Simulation summary

1. tetragonal Au4ZrS4 [I-42m]: SevenNet-0 (machine-learned potential) formation energy -0.32 eV/atom
2. tetragonal HfV4C4P [I4/mmm]: DFT (LDA) density of states within about 0.2 eV of the Fermi level 0.695 states/eV per atom
3. tetragonal Pt5GeP [P4/mmm]: MACE-MPA-0 (machine-learned potential) lowest optical phonon at the zone centre (negative if imaginary) 45.97 cm⁻¹
4. hexagonal MgBi [P63/mmc]: PET-MAD-S 1.6 (machine-learned potential) formation energy -0.17 eV/atom
5. Co [Im-3m]: DFT-PBEsol density of states within about 0.2 eV of the Fermi level 1.483 states/eV per atom, mean Fermi velocity 3.213 10⁵ m/s, spin polarisation near the Fermi level -80.03 %, largest spin moment on one atom 1.778 μB, energy relative to the Pm-3n structure 2.89 meV/atom [observed: Co (Im-3m): ordered moment = 1.7 μB (film, for Co)]
6. trigonal VPt2S2Se4 [P-3m1], no spin: TM (remark: doubtful: it includes the strain energy of another functional's geometry) energy relative to the ferromagnetic start 304.8 meV per V atom
7. monoclinic K2Li2HfSe4 [C2/m]: HISS (remark: without LO-TO splitting) highest zone-center phonon 434 cm-1
8. orthorhombic Ge5Si4C [Imm2], +3% biaxial strain in the (001) plane: MACE-MPA-0 (machine-learned potential) volume 20.1 Å³/atom
9. Sc3InN4 [C2/c], +1.5% biaxial strain in the (001) plane: MACE-MPA-0 (machine-learned potential) energy relative to the unstrained cell 6.618 meV/atom, mean in-plane stress, positive in tension 5.856 GPa
10. CuGe2SeTe2 [Imm2]: DFT-r2SCAN formation energy -0.05 eV/atom
11. monoclinic Ca2AgGe2 [C2/m]: BEEF-vdW (remark: doubtful: it includes the strain energy of another functional's geometry) formation energy -0.51 eV/atom
12. CuInSi2O6 [R3], +1% biaxial strain in the (0001) plane, other dimensions held: DFT-r2SCAN theoretical band gap 0.51 eV